Simulation summary

HSE06 hybrid DFT gives TlGa3Al2Sb6 in P3m1 a volume of 30.3 Å³/atom.
DFT (PBEsol) gives Mg₄GeS₂O₃ in Cm a hole mass (harmonic mean over directions) of 0.801 m_e.
PET-OMAD-S (machine-learned potential) gives VAl in P2₁/m a volume of 13.9 Å³/atom.
Measurements on AgI (P6mm) find a volume of 34.45 Å³/atom (diffraction). PBEsol+D3(BJ)-ATM gives silver iodide in Cmme (remark: doubtful: it relaxed to a cell whose proportions differ from the given one's by over 8%) a volume of 30.0 Å³/atom.
MN15 gives Cu₄Zr₂Se₃S₃ in Cm (under biaxial strain of -4.5% in the (001) plane, other dimensions fixed) a calculated band gap of 2.46 eV.
r2SCAN meta-GGA predicts that HfGaAl in P-6m2 has a density of states within about 0.2 eV of the Fermi level of 0.376 states/eV per atom, a mean Fermi velocity of 6.813 10⁵ m/s, a Drude plasma energy (mean over directions) of 5.329 eV, a Drude plasma energy (in the basal plane) of 4.291 eV, a Drude plasma energy (along c) of 6.955 eV and a resistivity times mean free path, ρλ (mean over directions) of 12.58 10⁻¹⁶ Ω m².
rVV10 gives tetragonal platinum(II) sulfide (uniaxially strained by -1% along [100]) an energy relative to the unstrained cell of 0.910 meV/atom and a uniaxial stress, positive in tension of -1.447 GPa.
r2SCAN meta-GGA predicts that Rb₂CdHgSb₂ in P6̄m2 has a lattice constant a of 4.859 Å, a lattice constant c of 10.99 Å, a density of 5.376 g/cm³ and a mean distance to the nearest neighbour of 3.176 Å.